Computed values

6H-SiC (space group P63mc) by r2SCAN (remark: without LO-TO splitting) -> top zone-centre optical mode 954 cm-1 [observed: SiC (3C (zinc blende), F-43m): highest zone-centre phonon = 797.5 cm⁻¹ (292 K, FTIR reflectance)]
rubidium potassium sodium phosphide (RbKNaP) (space group F-43m) by MACE-MPA-0 (machine-learned potential) (remark: without LO-TO splitting) -> top zone-centre optical mode 170 cm-1